Calculated properties

compound & space group & case & functional & result & expt. \\
\hline
MgZnO2 & I41/amd & - & SevenNet-0+D3(BJ) (machine-learned potential) & volume 9.6 Å³/atom & - \\
B1 N1 & Fmm2 & nanosheet, 1 layer thick & GLLB-SC & calculated direct band gap 7.894 eV & B1 N1 (hexagonal (layered), P63/mmc): smallest direct gap = 6.42 eV (film, 300 K, photocurrent excitation spectroscopy) \\